Calculated properties

## zinc-blende GaN
DFT (PBE) results
shear modulus (Hill average): 102.7 GPa
Young's modulus (Hill average): 256.7 GPa
elastic constant C11: 252.1 GPa
elastic constant C12: 130.1 GPa
elastic constant C44: 145.6 GPa
Poisson's ratio (Hill average): 0.249
observed: C11 285 GPa (4.7 K, picosecond acoustics); GaN (F-43m): Young's modulus 293 GPa (film, Berkovich nanoindentation), C12 149 GPa (film, 515 nm, 295 K, surface Brillouin scattering), C44 157.7 GPa (film, 515 nm, 295 K, surface Brillouin scattering); GaN (P63mc): shear modulus 118 GPa, Poisson's ratio 0.18 (single crystal, 298 K)

## Hf3C2N [I4/mmm, #139]
PET-MAD-S 1.6 (machine-learned potential) results
shear modulus (Hill average): 171.5 GPa
Young's modulus (Hill average): 409.4 GPa
elastic constant C11: 438.2 GPa
elastic constant C12: 159.2 GPa
elastic constant C13: 73.19 GPa
elastic constant C33: 516.7 GPa

## ordered Zn0.75Cd0.25Se0.5S0.25Te0.25 [Pmm2, #25]
PET-MAD-S 1.6 (machine-learned potential) results
shear modulus (Hill average): 24.88 GPa
Young's modulus (Hill average): 64.94 GPa
highest zone-centre vibration of the computed cell: 298.1 cm⁻¹
energy of mixing from Cd4Se2STe and Zn4Se2STe in the Pmm2 structure: -0.559 meV/atom
Poisson's ratio (Hill average): 0.305
longitudinal speed of sound in a polycrystal: 4.106 km/s

## Nb2WCN2 [Amm2, #38]
PET-OMat-S (machine-learned potential) results
shear modulus (Hill average): 221.7 GPa
Young's modulus (Hill average): 543.9 GPa

## In2GaAsP2 [Cc, #9]
PET-OMat-S (machine-learned potential) results
shear modulus (Hill average): 33.66 GPa
Young's modulus (Hill average): 84.72 GPa
highest zone-centre vibration of the computed cell: 331.6 cm⁻¹
energy of mixing from Ga3AsP2 and In3AsP2 in the Cc structure: 9.266 meV/atom
Poisson's ratio (Hill average): 0.259
Vickers hardness (empirical estimate): 5.083 GPa

## ordered In0.8Al0.2As0.8Sb0.2 [I-4, #82]
PET-OMAD-S (machine-learned potential) results
shear modulus (Hill average): 24.82 GPa
Young's modulus (Hill average): 64.36 GPa
elastic constant C11: 79.85 GPa
elastic constant C12: 35.82 GPa
elastic constant C13: 42.25 GPa
elastic constant C33: 74.18 GPa

## ordered Cs0.5Rb0.5Sn2Cl2.5Br2.5 [P1, #1]
DFT (PBEsol) results
shear modulus (Hill average): 10.48 GPa
Young's modulus (Hill average): 26.40 GPa
highest zone-centre vibration of the computed cell: 219.9 cm⁻¹
energy of mixing from Cs2Sn4Cl5Br5 and Rb2Sn4Cl5Br5 in the Cm structure: 0.773 meV/atom
Poisson's ratio (Hill average): 0.260
longitudinal speed of sound in a polycrystal: 2.713 km/s

## Sr2PdZnSi6 [Cm]
PET-OMat-S (machine-learned potential) results
shear modulus (Hill average): 34.65 GPa
Young's modulus (Hill average): 89.81 GPa

## Cs2Al2S3O [R-3m, #166]
DFT (PBE) results
shear modulus (Hill average): 19.01 GPa
Young's modulus (Hill average): 49.88 GPa
highest zone-centre vibration of the computed cell: 986.8 cm⁻¹
Poisson's ratio (Hill average): 0.312
longitudinal speed of sound in a polycrystal: 4.713 km/s
transverse speed of sound in a polycrystal: 2.465 km/s

## Al6WO12 [R-3, #148]
MACE-MPA-0 (machine-learned potential) results
shear modulus (Hill average): 105.4 GPa
Young's modulus (Hill average): 271.0 GPa
elastic constant C11: 345.1 GPa
elastic constant C12: 119.7 GPa
elastic constant C13: 160.4 GPa
elastic constant C33: 330.7 GPa

## ordered Hg0.2Zn0.8Se0.8Te0.2 [Imm2, #44]
SevenNet-l3i5 (machine-learned potential) results
shear modulus (Hill average): 18.53 GPa
Young's modulus (Hill average): 49.57 GPa
Poisson's ratio (Hill average): 0.338
longitudinal speed of sound in a polycrystal: 3.624 km/s
transverse speed of sound in a polycrystal: 1.795 km/s
elastic Debye temperature: 202.1 K

## Ga3PAsSb [P3m1, #156]
MACE-MPA-0 (machine-learned potential) results
shear modulus (Hill average): 30.26 GPa
Young's modulus (Hill average): 77.49 GPa
elastic constant C11: 102.6 GPa
elastic constant C12: 38.19 GPa
elastic constant C13: 32.27 GPa
elastic constant C33: 119.1 GPa